Calculations on LaSiP<sub>3</sub> in Pna2<sub>1</sub> with DFT-r2SCAN yield a V/N of 22.2 A^3/atom. Calculations on BaSr<sub>8</sub>La<sub>3</sub>O<sub>12</sub> in P4/mmm with DFT-r2SCAN yield a rigidity modulus of 59 GPa and a tensile modulus of 148 GPa. With DFT-r2SCAN, we obtain for MnPtO<sub>4</sub> in P2/m a net magnetic moment μ of 0.00 μ_B/atom. Calculations on MgAl<sub>3</sub>SiN<sub>5</sub> in P2<sub>1</sub> with r2SCAN+rVV10 yield a formation energy of -1.57 eV/atom. With DFT-r2SCAN, we obtain for a (10-10)-oriented surface of Zr<sub>2</sub>CN in P6<sub>3</sub>/mmc a surface energy per unit area of 1.96 J m-2. With DFT-r2SCAN, we obtain for TiNb<sub>4</sub>W<sub>2</sub>Zn in P4mm a formation energy of -0.04 eV/atom. With r2SCAN with the coupling to phonons, we obtain for CuGa2Al2 in I4/mmm (spin-orbit: if heavy) a r2SCAN electronic specific heat coefficient γ, including any spin-orbit correction of 5.67 mJ/(mol K²). Calculations on alpha-trifluoramine in Pnma with DFT-HSE06 yield a computed smallest valence-to-conduction band separation at the same k-point of 9.23 eV. With Boltzmann equation in the hybrid HSE06, we obtain for KInHf<sub>2</sub>N<sub>4</sub> in R-3m (temperature: 300) an orientationally averaged κ<sub>ph</sub> at T = 300 K from the BTE with HSE06 force constants of 11.56 W/mK, a HSE06 lattice thermal conductivity along the least conductive direction at 300 K of 3.87 W/mK, a κ<sub>L</sub>,max/κ<sub>L</sub>,min (HSE06, 300 K) of 4, a mean relative phonon linewidth at 300 K (HSE06) of 1.8 % and a κ<sub>C</sub>/(κ<sub>P</sub> + κ<sub>C</sub>) at 300 K (phonon BTE, HSE06) of 2.87 %. With DFT-HSE06, we obtain for Ga3Al6Sb5As4 in Imm2 a computed smallest valence-to-conduction band separation at the same k-point of 1.08 eV. With Boltzmann equation in r2SCAN, we obtain for AlSi<sub>4</sub>C<sub>4</sub>N in R3m (temperature: 300) a Tr(κ<sub>L</sub>)/3 at 300 K from DFT (r2SCAN) and the Boltzmann transport equation of 285.02 W/mK, a minimum over directions of the r2SCAN lattice thermal conductivity (LTC) at 300 K of 190.3 W/mK, a highest-to-lowest directional ratio of lattice thermal conductivity κ<sub>l</sub> at 300 K obtained by solving the BTE with r2SCAN force constants of 1.75, an average phonon linewidth-to-frequency ratio at 300 K from the Boltzmann transport equation with r2SCAN of 0.15 % and a proportion of κ<sub>L</sub> due to wave-like phonon tunnelling at 300 K (Boltzmann equation, r2SCAN) of 0.06 %. Calculations on a (11-20)-oriented surface of ordered Ga<sub>0.5</sub>Al<sub>0.5</sub>N in R3m with DFT-r2SCAN yield a surface energy per unit area of 2.26 J m-2. With anisotropic Eliashberg theory in r2SCAN, we obtain for Nd8Th in I4/mmm an anisotropic Eliashberg T<sub>c</sub> (r2SCAN) of 5.1 K. In experiments on MoB2 (phase not stated), the formation enthalpy is -23 kcal/mol (298 K). Calculations on molybdenum diboride in R-3m with vdW-DF3-opt2 yield a formation energy of -0.35 eV/atom. Calculations on HfNb11In2Sb2 in Fmm2 with DFT-r2SCAN yield a bulk modulus B<sub>0</sub> of 164 GPa. With DFT-r2SCAN, we obtain for MgCd<sub>4</sub>Ge<sub>2</sub>Te<sub>4</sub>Se<sub>3</sub> in P3m1 a formation energy of -0.56 eV/atom. With DFT-r2SCAN, we obtain for LiCuF<sub>4</sub> in I4/mcm a formation energy of -2.10 eV/atom. Experiment gives Th3P4 (I-43d) a band gap of 0.44 eV (experimental value quoted from Schoenes et al.). With DFT-HSE06, we obtain for trithorium tetraphosphide in I-43d a computed smallest valence-to-conduction band separation at the same k-point of 0.79 eV. Calculations on W<sub>3</sub>O<sub>7</sub>N in Amm2 with DFT-r2SCAN yield an energy width ΔE of the transparent range above the lowest plasmon resonance of 0.83 eV, an energy width of the hyperbolic regime of 0.28 eV, a chroma of 15, a color coordinate L* of 42, an a* of 1 and a b* of -15. Calculations on LiPdCrO4 in Imma (gap: own, wavelength: 589, thickness: 200) with r2SCAN+U yield a computed absorption onset offset E<sub>onset</sub> − E<sub>g</sub> of 0.47 eV, a computed Kane energy parameter of the lowest vertical band-to-band transition of 0.00 eV, a refractive index at a wavelength of 589 nm of 2.67 and a birefringence at 589 nm of 0.281. With r2SCAN+DMFT at 600 K with no U on the anions and a fixed double counting, we obtain for trichromium tetroxide in I4<sub>1</sub>/amd (double counting: fixed, bands: r2scan, kelvin: 600, wavelength: 633) a DMFT reflectance at 633 nm of 29 %, a DMFT absorption coefficient at 633 nm of 16.5 per μm, a DMFT absorption onset (α = 5 μm⁻¹) in the insulating state of 1.5 eV and a solar-weighted absorptance of the 200-nm-thick insulator film from dynamical mean-field theory of 68 %. Calculations on dicalcium stannide in Pnma (temperature: 600) with Boltzmann equation in r2SCAN yield a Tr(κ<sub>L</sub>)/3 at 600 K from DFT (r2SCAN) and the Boltzmann transport equation of 0.78 W/mK, a κ<sub>lat</sub> along the lowest-conductivity axis (T = 600 K, BTE, r²SCAN) of 0.70 W/mK, a highest-to-lowest directional ratio of lattice thermal conductivity κ<sub>l</sub> at 600 K obtained by solving the BTE with r2SCAN force constants of 1.24, an average phonon linewidth-to-frequency ratio at 600 K from the Boltzmann transport equation with r2SCAN of 4.90 % and a proportion of κ<sub>L</sub> due to wave-like phonon tunnelling at 600 K (Boltzmann equation, r2SCAN) of 21.00 %. With DFT-r2SCAN, we obtain for a (113)-oriented surface of Mg<sub>4</sub>Zr<sub>13</sub>O<sub>30</sub> in P1 a surface energy per unit area of 1.15 J m-2. Calculations on LaTe<sub>3</sub>S in P4/nmm with r2SCAN+rVV10 yield a V/N of 29.9 A^3/atom.